{"compound": "LaNaO₂", "space_group": "I4₁/amd, No. 141", "method": "r2SCAN", "energy of formation [eV/atom]": -2.96}
{"compound": "Zr3MoRu2Si3", "space_group": "Amm2", "system": "-1.5% uniaxial strain along [001], other dimensions held", "method": "PBEsol", "energy relative to the unstrained cell [meV/atom]": 4.260, "uniaxial stress, positive in tension [GPa]": -5.648}
{"compound": "Fe₃MnB₄", "space_group": "Cm, No. 8", "method": "PBEsol", "net moment [μB/atom]": 0.66}
{"compound": "Ru₄OsCrNb₆", "space_group": "Immm, No. 71", "method": "PET-OMat-S (machine-learned potential)", "remark": "without LO-TO splitting", "top optical phonon [cm-1]": 234}
{"compound": "Lu₃O", "space_group": "P6₃/mcm, No. 193", "system": "+1.6% biaxial strain in the (10-10) plane", "method": "r2SCAN", "lattice constant c [Å]": 5.641, "density [g/cm³]": 10.24, "mean distance to the nearest neighbour [Å]": 2.371, "shortest distance from Lu to its first shell of neighbours [Å]": 2.358, "longest distance from Lu to its first shell of neighbours [Å]": 2.410, "strain normal to the (10-10) plane [%]": -1.103}
{"compound": "β-HgS", "space_group": "F4̄3m, No. 216", "method": "LDA", "energy of formation [eV/atom]": -0.29, "lab value": "formation enthalpy -46.7 kJ/mol, or -0.242 eV/atom (298.15 K, critically selected value)"}
{"compound": "InPt₄Fe₃", "space_group": "Pmmm, No. 47", "method": "PBEsol", "energy of formation [eV/atom]": -0.23}
{"compound": "AgInPb5", "space_group": "P4/mmm", "method": "HSE06", "density of states within about 0.2 eV of the Fermi level [states/eV per atom]": 0.354}